KTlCl4 (I41/a): theory against experiment

Volume
- calculated, r2SCAN+rVV10: 29.46 Å³/atom
- calculated, PET-MAD-S 1.6 (machine-learned potential): 30.81 Å³/atom
- calculated, WC: 30.52 Å³/atom
- calculated, HSE06: 32.23 Å³/atom
- calculated, r2SCAN: 30.59 Å³/atom
- calculated, PET-OMAD-S (machine-learned potential): 30.17 Å³/atom
- calculated, PBEsol: 30.12 Å³/atom
- calculated, TM: 29.28 Å³/atom
- calculated, PBEsol+D3(BJ): 28.05 Å³/atom
- calculated, optB86b-vdW: 30.09 Å³/atom
- calculated, PET-OMat-S (machine-learned potential): 33.34 Å³/atom
- calculated, PBE: 33.34 Å³/atom
- measured: 30.33 Å³/atom (diffraction)

Lattice constant a
- calculated, PBEsol: 6.914 Å
- calculated, r2SCAN: 6.967 Å
- calculated, HSE06: 7.019 Å
- measured: 6.892 Å (diffraction)

Lattice constant c
- calculated, r2SCAN: 15.21 Å
- calculated, HSE06: 15.7 Å
- calculated, PBEsol: 15.12 Å
- measured: 15.327 Å (diffraction)